Within GGA-PBEsol, the (010) surface of Ag3MnF7 (Cm) (7.1 Å film) is found to have a net magnetic moment of 0.27 μB/atom.
Within r2SCAN meta-GGA, Al2NiMn (P4/mmm, tetragonal) is found to have a net magnetic moment of 0.72 μB/atom. Experiment gives Ni0.5Mn0.5Al (alloy, Pm-3m) a saturation moment per atom of 0.385 μB (4 K, vibrating sample magnetometry).